Calculated properties

PBE+U predicts that tetragonal Eu2PtGa10 in No. 139 has a lattice constant a of 4.417 Å and a unit-cell parameter c of 27.31 Å.
r2SCAN predicts that trigonal Zr3Mo3C2N4 in No. 164 has a calculated density of 7.626 g cm⁻³, an average nearest-neighbor distance of 2.245 Å, a lattice constant a of 3.094 Å, a unit-cell parameter c of 16.85 Å and a ⟨d_NN⟩ (Zr site, 6-fold coordination) of 2.314 Å.
PET-OMAD-S (machine-learned potential) predicts that rhombohedral diantimony tritelluride in No. 166 (remark: doubtful: it includes the strain energy of another functional's geometry) has a ΔH_f of -0.13 eV atom⁻¹. As measured, it has a formation enthalpy of -56.5 kJ/mol (rhombohedral, 298 K).
PBEsol predicts that orthorhombic Na2PtO2 in No. 71 (+0.5% strain applied along the [001] axis) has a mean atomic volume of 13.6 Å³/atom. When unstrained Na2PtO2 (Immm) is measured, the volume is 13.71 Å³/atom (diffraction).
r2SCAN+rVV10 predicts that trigonal GeBi3InTe7 in No. 156 has a mean atomic volume of 32.8 Å³/atom.
PET-OMat-S (machine-learned potential) predicts that hexagonal carborundum in No. 194 has a ΔE (vs. P63mc phase) of 787.6 meV/atom.
SevenNet-0 (machine-learned potential) predicts that orthorhombic Ti3WSi8 in No. 38 has a ΔH_f of -0.45 eV atom⁻¹.
HSE06 gives In2AlGaAs4 in P3m1 a computed band gap E_g of 0.82 eV.
r2SCAN+D3(BJ) gives monoclinic HfSiP2I2 in No. 6 (at a pressure of 0.5 GPa) a mean atomic volume of 28.8 Å³/atom.
PBE+D3 gives Cd3Bi2S2Cl8 in C2/m (remark: without LO-TO splitting) a highest-frequency Γ mode without LO–TO splitting of 341 cm^-1.
PBE gives tetragonal SiTeH2 in No. 123 a density of electronic states g(E) within roughly 0.2 eV on either side of the Fermi level of 0.335 states/eV per atom.
HSE06 gives orthorhombic HfVSe4 in No. 65 (+1% strain applied along the [100] axis) a largest local spin magnetic moment μ_spin of 1.788 Bohr magnetons.